DFT results

Crystal	Symmetry	System	Functional	Remark	Calculated VBM–CBM gap [eV]	expt.
indium aluminum nitride In₅AlN₆	Cm	-	DFT-LDA	-	0.15	-
cubic CsGeCl₃	-	-	DFT (PBEsol)	-	0.59	-
gallium nitride GaN	P6₃/mmc	-	PBE+rVV10L	-	1.30	GaN (P63mc): band gap = 3.39 eV (bulk)
YAlO3	Pnma	-	DFT (r2SCAN)	-	6.25	-
potassium mercury titanium telluride K₂HgTiTe₄	I4̄2m	-4.5% biaxial strain in the (001) plane	hybrid DFT (HSE06)	-	1.77	-
cubic perovskite CsHgF₃	-	+2% biaxial strain in the (001) plane, other dimensions held	DFT (PBE)	-	0.60	-
HfSi₂O₆	C222	at 3 GPa	RPBE	-	5.32	-
manganese bromide MnBr₂	-	2D slab	hybrid DFT (HSE06)	not the ground state	4.16	-
rock-salt LiCl	Fm3̄m	-	GW (G0W0 from LDA)	-	9.10	band gap = 9.33 eV
calcium cobalt vanadium oxide Ca₂CoVO₆	P4/mmm	-	DFT (PBEsol)	-	0.00	-
silver chloride AgCl	P6₃/mmc	-	DFT (r2SCAN)	-	1.76	AgCl (face-centred cubic, Fm-3m): band gap = 3.3 eV
aluminum niobium oxide AlNbO₄	Pbcn	+2.4% biaxial strain in the (001) plane, other dimensions held	PBE0	-	4.83	-
scandium tin bismuth oxide ScSn₂BiO₆	Amm2	-	hybrid DFT (HSE06)	-	0.00	-
Cd₂Zn₂S₃Se	P3m1	-	B3LYP	-	2.19	-
yttrium lead tantalum oxide YPb₂TaO₆	Pmm2	-	mBJ	-	3.17	-
ordered WS₀.₅Se₁.₅	P3m1	+1.5% biaxial strain in the (0001) plane, other dimensions held	DFT-LDA	-	0.76	-
Hf₃WGe₃Si₅	P2	-	DFT (r2SCAN)	-	0.00	-
rock-salt InSe	Fm3̄m	-	DFT-LDA	-	0.00	InSe (layered bulk crystal, polytype not specified, R3m): band gap = 1.35 eV (optical transmission)
zirconium tantalum tungsten carbide ZrTa₃WC₅	Cm	-	DFT (PBEsol)	-	0.00	-
KAlH4	I-4m2	-	DFT (PBE)	-	3.74	-
graphite (C)	P6₃/mmc	+1% biaxial strain in the (0001) plane, other dimensions held	GFN1-xTB (tight binding)	-	0.00	unstrained C (graphite, P63/mmc): band gap = 0.0 eV (0 K)
Ba₂TiSi₂O₈	P4bm	-2.25% biaxial strain in the (100) plane	GLLB-SC	-	6.67	-
ordered Cd₀.₅Hg₀.₅S	Cm	-	HSE06@PBE	-	1.17	-
AgPO₃	R3m	-	GW (G0W0 from PBE)	-	3.48	-
intermetallic Ni₃Zn₂Al	P4/mmm	-	WC	-	0.00	-
Cs₂AuSbCl₆	P4/mmm	at 2 GPa	PBE+D3(BJ)	-	0.00	-
Tl₂TeCl₆	Fm3̄m	+0.75% biaxial strain in the (001) plane	DFT (PBEsol)	-	2.15	-
MoO2	-	sheet	hybrid DFT (HSE06)	-	1.58	-
ordered In₀.₇₅Ga₀.₂₅P	P3m1	+1% uniaxial strain along [1-100]	DFT (r2SCAN)	-	0.68	In0.75Ga0.25P (P63mc): band gap = 1.6 eV (nanostructure, 10 K, photoluminescence assigned to band-to-band emission)
AlGa₃SbP₃	R3m	on the lattice of AlGa3AsP3	DFT (PBE)	-	0.58	-
lead zinc selenide PbZnSe₂	-	2D slab, +4.5% biaxial strain in its plane	PBE0@PBE	-	1.57	-
FePI	Pmn2₁	+2% uniaxial strain along [010]	GW (G0W0 from PBE)	-	0.63	-